Computed values

ordered Al1.5Ga0.5O3 (R3, No. 146), neutral O monovacancy (VO) (site 1 of 2), 40-atom cell, from the pure elements; MACE-MPA-0 (machine-learned potential); E_form: 7.46 eV
TaMoS2Se2 (P-6m2), P substituting for S, 1 in 8; LDA (remark: doubtful: it includes the strain energy of another functional's geometry); ΔE_sub: 1.79 eV
Ba2AlSbO6 (P4/mmm); r2SCAN; calculated largest gap near EF: 1.011 eV; calculated ε(lowest unoccupied) − ε(highest occupied): 1.011 eV
ordered Mg0.5Zn0.5S0.25Te0.75 (Pmm2, No. 25); HSE06; calculated band-gap energy: 2.05 eV
ordered InSe0.5Te0.5, atomically thin sheet; HSE06; calculated band-gap energy: 1.88 eV
CrPS4 (C2/m, No. 12), atomically thin sheet, 2 layers; LDA; ionisation energy: 5.60 eV
ZrSe2 (P21/c, No. 14); r2SCAN; average distance from Se to its 3 nearest neighbors: 2.742 Å
SnZnS2, In substituting for Sn in a sheet, 11.1% In; HSE06 (remark: doubtful); ionisation energy: 6.20 eV
ordered Sc2Se0.5Te2.5, atomically thin sheet; r2SCAN; electron affinity χ: 4.89 eV
ScTaC2 (R-3m, No. 166), (11-20)-oriented surface, 4.8 Å film; PBEsol; mean nearest-neighbour distance: 2.154 Å; slab thickness d between the centres of the outermost atoms: 3.147 Å; shortest interatomic contact: 2.104 Å
orthorhombic CaH2, (010)-oriented surface, 5.3 Å film; r2SCAN; calculated direct band gap: 3.958 eV
NaSnP (Cmc21, No. 36), substitutional S on the P site (SP), under +1% of biaxial strain in the (10-10) plane (on the ordered crystal's own axes), 1 in 8; PBE; ΔE_sub: -0.43 eV
SrAuSi3 (I4mm, No. 107), substitutional Ge on the Si site (GeSi) (5-fold site), 1 in 15; PBEsol; ΔE_sub: 0.10 eV
WNbO4 (Cmmm), (010) surface, 10.6 Å film; PBEsol; surface energy γ: 1.35 J/m2
AlGa2B3N3P3 (P31m, No. 157); revPBE; harmonic average of the effective mass of holes over crystal directions: 0.408 mₑ; alloy formation enthalpy from the P3m1 parent compounds AlBNP and GaBNP: -1.154 meV/atom
MoO3-II (P21/m), N substituting for O (2-fold site), 8.33% N; HSE06@PBE; calculated ε(lowest unoccupied) − ε(highest occupied): 1.710 eV; cell spin magnetic moment: 1 Bohr magnetons; largest on-site spin moment: 0.277 Bohr magnetons
Co (Fm-3m); PBEsol; a: 3.463 Å [observed: a = 3.545 Å (fcc, bulk)]
periclase (MgO); PBE; cell volume per atom: 9.6 A^3/atom [observed: volume = 9.33 Å³/atom (298 K, diffraction)]
Al3PAsSb (Cm, No. 8), (010)-oriented surface, 8.2 Å film; PBEsol; surface energy γ: 0.74 J/m2
V2F3Br3, sheet; PBE; net magnetic moment μ: 0.50 μB per atom
WTiSe2Te2 (P-6m2); PBE; average DOS within approximately ±0.4 eV of the Fermi level: 0.494 states/eV per atom
Zr2Se3S3 (Pm), sheet, 1 layer; PBE+D3(BJ) (remark: doubtful); ionisation energy: 5.21 eV
AlBAs2 (P-4m2, No. 115); r2SCAN+rVV10 (remark: doubtful: it includes the strain energy of another functional's geometry); alloy formation enthalpy from the F-43m parent compounds BAs and AlAs: 232.8 meV/atom
SnZnSe2 (R3m, No. 160), atomically thin sheet, 2 layers; SevenNet-l3i5+D3(BJ) (machine-learned potential); cleavage energy Ecl: 0.38 J/m2